{"compound": "CaC2", "space_group": "I4/mmm", "experiment": "a = 3.88 Å", "method": "r²SCAN-L", "lattice parameter a [Å]": 3.842, "lattice parameter c [Å]": 6.358}
{"compound": "Cs2W3O9(TeO3)", "space_group": "P63", "system": "on the r2SCAN+D4 structure", "method": "r2SCAN meta-GGA", "ion-clamped dielectric constant": 4.14}
{"compound": "K2Mg(CO3)2", "space_group": "R-3m", "method": "vdW-DF-cx", "formation energy [eV/atom]": -2.00}
{"compound": "orthorhombic perovskite SrPbO3", "experiment": "volume 14.54 Å³/atom (diffraction)", "method": "r2SCAN meta-GGA", "volume per atom [Å^3/atom]": 14.8}
{"compound": "theta-CuAl2", "space_group": "I4/mcm", "experiment": "bulk modulus 117 GPa (powder, equation of state fit)", "method": "BLYP", "K_0 [GPa]": 80}
{"compound": "BaCuSeF", "space_group": "P4/nmm", "method": "r2SCAN meta-GGA", "atomization energy per atom [eV/atom]": 4.59}
{"compound": "zinc-blende GaSb", "system": "geometry from r2SCAN plus rVV10 nonlocal correlation", "experiment": "band gap 0.81 eV (zinc blende, 0 K, low-temperature photoluminescence)", "method": "r²SCAN with spin-orbit coupling, by independent particles and with the shift to HSE06's gap, where absorption reaches 1 per μm", "theoretical optical band gap [eV]": 0.84}
{"compound": "LiF", "space_group": "Fm-3m", "experiment": "formation enthalpy -612 kJ/mol (standard enthalpy)", "method": "r2SCAN meta-GGA", "formation energy [eV/atom]": -3.18}